Simulation summary

WMoS4 in P-6m2 by PBE+D3(BJ) => calculated direct band gap 1.530 eV [experimental value: Mo0.5W0.5S2 (alloy, 2H, P63/mmc): smallest direct gap = 1.94 eV (80 K, reflectance spectroscopy)]
MoSeTe in Pm, +1.6% equibiaxial strain in (001), other strain components zero by r2SCAN => calculated direct band gap 0.802 eV
SnO2 in P42/nmc by LDA (VWN) => calculated direct band gap 0.969 eV [experimental value: SnO2 (P42/mnm): band gap = 3.5 eV (approximate)]
thiospinel Sc2MnS4, under uniaxial strain of -1.6% in the [001] direction by SevenNet-0 (machine-learned potential) => E(ε) − E(0) 0.718 meV atom⁻¹, longitudinal stress in uniaxial tension (+) or compression (−) -0.660 GPa
RuCo5 in Amm2, -1.5% biaxial strain in the (100) plane by PBEsol => atomic volume 11 Å^3/atom
HfNb2O6 in P-3m1 by MACE-MPA-0 (machine-learned potential) => atomic volume 11 Å^3/atom
TiSn3O8 in I-42m by PBEsol (remark: without LO-TO splitting) => top zone-centre optical mode 707 cm⁻¹
InGaAlN3 in Imm2 by RPBE (remark: doubtful) => conduction-band effective mass 0.26 m_e
hexagonal close-packed Li by PBE => mean density of states in a window of roughly ±0.2 eV centred on EF 0.489 states/eV per atom, average band velocity magnitude at EF 7.613 10⁵ m/s
Cu2ScGaO4 in P-3m1 by PBEsol => heat of formation -1.9 eV/atom
Ca3AsPO8 in R3m, under uniaxial strain of +1% in the [11-20] direction by PBEsol => calculated E_gap 4.3 eV
fluorite-type Al2Cu, initialized in the I4/mmm phase by EAM (force field) => E − E(Fm-3m) 0.00 meV atom⁻¹
Ca4Te3Se in Pm-3m by SevenNet-0 (machine-learned potential) => isotropic shear modulus μ (Hill approximation) 21.89 GPa, E_VRH 56.17 GPa, single-crystal elastic constant C11 82.91 GPa, single-crystal elastic constant C12 23.20 GPa, single-crystal elastic constant C44 17.76 GPa, isotropic Poisson ratio (VRH) 0.283
NbOTe in Pmn21, at 5 GPa by PBEsol => a 3.502 Å, lattice constant b 5.253 Å, unit-cell parameter c 5.524 Å, calculated density 7.729 g/cm³, nearest-neighbor distance averaged over all atoms 2.268 Å, smallest first-neighbour distance of oxygen 2.022 Å
Fe3NiB4 in Imm2, -1% uniaxial strain along [001] by PBEsol => net spin moment 0.4 μ_B/atom
C15 Laves phase TaV2 by r2SCAN => atomic volume 15 Å^3/atom [experimental value: volume = 15.29 Å³/atom (diffraction)]
ordered RuGe0.25Sn0.75 in R3 by PBE => calculated density 10.24 g/cm³, nearest-neighbor distance averaged over all atoms 2.586 Å, a 7.329 Å, unit-cell parameter c 8.712 Å, mean distance between the tin site and the 13 closest atoms 2.960 Å
Ga3PAs2 in Imm2, using the In3PAs2 cell parameters by GFN1-xTB (tight binding) => isotropic shear modulus μ (Hill approximation) 24.05 GPa, E_VRH 55.54 GPa, isotropic Poisson ratio (VRH) 0.155, speed of sound (longitudinal, polycrystalline) 3.874 km s⁻¹, transverse sound velocity vt of the polycrystalline aggregate 2.476 km s⁻¹, Debye temperature from elastic wave velocities 268.3 K
ZrTi2NbSi8 in Pmm2 by MACE-MPA-0 (machine-learned potential) => isotropic shear modulus μ (Hill approximation) 97.67 GPa, E_VRH 241.7 GPa, isotropic Poisson ratio (VRH) 0.237, speed of sound (longitudinal, polycrystalline) 7.825 km s⁻¹, transverse sound velocity vt of the polycrystalline aggregate 4.593 km s⁻¹, Debye temperature from elastic wave velocities 613.6 K
GeF2 in Pnma, +3% uniaxial strain along [010] by rev-vdW-DF2 => atomic volume 16 Å^3/atom [experimental value: unstrained GeF2 (P212121): volume = 16.73 Å³/atom (diffraction)]
ZnSnO2 in P4mm by r2SCAN (remark: doubtful: it includes the strain energy of another functional's geometry) => heat of formation -1.3 eV/atom
double perovskite Cs2CuBiCl6 by PBE+D3 => hole eff. mass (directional harmonic avg.) 0.503 m_e
Fe2CoNiB4 in Pm, +1% biaxial strain in the (010) plane by PBEsol => calculated E_gap 0.0 eV
ordered Zr0.5Ti0.5O2 in Cm by PBEsol => smallest first-neighbour distance of oxygen 1.758 Å, longest O bond length in the first coordination shell 2.429 Å